DFT results

Within Stillinger-Weber (force field), wurtzite CdS in P63mc (-1.2% biaxial strain in the (11-20) plane) is found to have a volume of 24.4 Å³/atom. Experimentally, unstrained CdS (P63mc) has a volume of 25.12 Å³/atom (diffraction).
Within GGA-PBEsol, Li₄VO₄ in I-4, #82 is found to have an energy of formation of -2.12 eV/atom.
A nanosheet of InS was studied in GGA-PBEsol, where its ionization energy equals 5.75 eV.
Within PBE+U, Na₈Cu₃V₂O₁₀ in Cm, #8 is found to have an energy of formation of -1.60 eV/atom.
Within BLYP, RuIr₂Co in C2/m, #12 (ε_biax = +0.8% in the (001) plane) is found to have a density of states within about 0.2 eV of the Fermi level of 1.188 states/eV per atom, a mean Fermi velocity of 4.181 10⁵ m/s, a spin polarisation near the Fermi level of -7.67 % and a largest spin moment on one atom of 1.154 μB.
Within PW91, BaPbZr2O6 in Pmm2 (+3% biaxial strain in the (001) plane, other dimensions held) is found to have an energy relative to the unstrained cell of 25.80 meV/atom and a mean in-plane stress, positive in tension of 8.404 GPa.
Within PET-OMat-S (machine-learned potential), CoBi2GeO6 in R3 (-2.25% biaxial strain in the (0001) plane) is found to have a volume of 12.3 Å³/atom.
Within PBE+D3(BJ), WMoSe3Te in P3m1 is found to have an energy of formation of -0.48 eV/atom.
BiAsO₄ in Cmmm, #65 was studied in SevenNet-l3i5 (machine-learned potential), where its shear modulus (Hill average) equals 62.77 GPa and its Young's modulus (Hill average) equals 165.3 GPa.
CdSiBi2 in P3m1 was studied in PET-MAD-S 1.6 (machine-learned potential), where its elastic constant C44 equals 10.61 GPa, its Poisson's ratio (Hill average) equals 0.403, its longitudinal speed of sound in a polycrystal equals 2.676 km/s, its transverse speed of sound in a polycrystal equals 1.079 km/s and its elastic Debye temperature equals 111.6 K.
Within r²SCAN, AlF₃ in R-3c, #167 (at the lattice parameters of FeF₃) is found to have a mean distance to the nearest neighbour of 1.833 Å and a mean distance from the Al site to its 6 nearest neighbours of 1.833 Å.
Pd3Nb2S8 in Pbam was studied in PET-OMat-S+D3(BJ) (machine-learned potential) (remark: without LO-TO splitting), where its top optical phonon equals 416 cm-1.
Within GGA-PBEsol, CsCl-type RuSi in Pm-3m is found to have a density of 8.715 g/cm³, a mean distance to the nearest neighbour of 2.519 Å, a lattice constant a of 2.909 Å and a mean distance from the Si site to its 8 nearest neighbours of 2.519 Å. In experiments on RuSi (Pm-3m), the density is 8.5 g/cm³ (β, B2) and a = 2.909 Å (CsCl type).
Within r²SCAN, alpha-quartz SiO₂ ((0001) in-plane biaxial strain of +2.4%, no out-of-plane cell relaxation) is found to have a mean electron mass of 0.51 m_e. In experiments on SiO2 (amorphous), the electron mass is 0.5 m_e (film, tunnelling effective mass, thermally grown thin oxide, Fowler-Nordheim tunnelling).
Ti₄Si₃Ge in P2/m, #10 (ε_biax = +2% in the (100) plane) was studied in r²SCAN, where its volume equals 15.1 Å³/atom.
Within SevenNet-l3i5 (machine-learned potential), VO₂ in I4/mmm, #139 is found to have a volume of 24.7 Å³/atom. Experimentally, VO2 (P21/c) has a volume of 9.84 Å³/atom (diffraction).
Within LDA, PbSc₂Te₄ in R-3m, #166 is found to have a lowest optical phonon at the zone centre (negative if imaginary) of 42.87 cm⁻¹.
Within GGA-PBEsol, Fe3Co3Ni2 in Pmmm is found to have a volume of 10.7 Å³/atom.
Within GGA-PBEsol, Ru₂NiGe₂Si in P3m1, #156 (external pressure of 12 GPa) is found to have a theoretical band gap of 0.00 eV.
Within PBE+D3(BJ), Hf₄Se₇Te in Pm, #6 (ε_biax = +2% in the (001) plane) is found to have a lattice constant a of 6.577 Å, a lattice constant b of 3.807 Å, a lattice constant c of 12.27 Å, a density of 7.539 g/cm³, a mean distance to the nearest neighbour of 2.692 Å and a shortest distance from Se to its first shell of neighbours of 2.658 Å.
BePdF₆ in R-3, #148 (ε_biax = -2.4% in the (0001) plane) was studied in SevenNet-l3i5 (machine-learned potential), where its energy relative to the unstrained cell equals 3.312 meV/atom and its mean in-plane stress, positive in tension equals -2.202 GPa.
Within rigid-ion Morse (force field), SnGeO₄ in Cmmm, #65 (+3% [001] uniaxial strain) (remark: without LO-TO splitting) is found to have a top optical phonon of 911 cm-1.
Sc2Ge2Te5 in P-3m1 (-1.2% biaxial strain in the (0001) plane) was studied in HSE, where its theoretical smallest direct gap equals 1.061 eV.
Within PW91, InGaTe₂ in P4/mmm, #123 is found to have a volume of 29.1 Å³/atom.